- tantalum phosphide in I41md, no. 109, -0.8% uniaxial deformation along [110]: DFT (PBEsol) (remark: without LO-TO splitting) top optical phonon 410 cm⁻¹ [experiment: unstrained TaP (non-centrosymmetric body-centred tetragonal (NbAs type), I41md): highest zone-centre phonon = 410.9 cm⁻¹ (single crystal, 300 K, polarized micro-Raman)]
- AlLa3O in Pm-3m, no. 221: r2SCAN meta-GGA energy of formation -1.46 eV per atom